NbP (I41md): theory against experiment

C33. Calculations give 295.5 GPa with MACE-MPA-0 (machine-learned potential), 350.9 GPa with MACE-MPA-0+D3(BJ) (machine-learned potential), 229.3 GPa with SevenNet-0 (machine-learned potential), 264.7 GPa with rev-vdW-DF2, 279.6 GPa with DFT-PBEsol, 260.6 GPa with DFT-PBE, 240.5 GPa with PET-MAD-S 1.6 (machine-learned potential), 251.3 GPa with optB88-vdW, 277.8 GPa with DFT-r2SCAN, 252.5 GPa with RPBE, 189.5 GPa with CHGNet 0.3.0 (machine-learned potential), 283.8 GPa with DFT (LDA), 274.3 GPa with PBE+D3(BJ)-ATM and 276 GPa with AM05. Measurements give 280 GPa (tetragonal, 1.8 K, ultrasound pulse-echo with density) and 270 GPa (tetragonal non-centrosymmetric, single crystal, 77 K, ultrasound pulse-echo).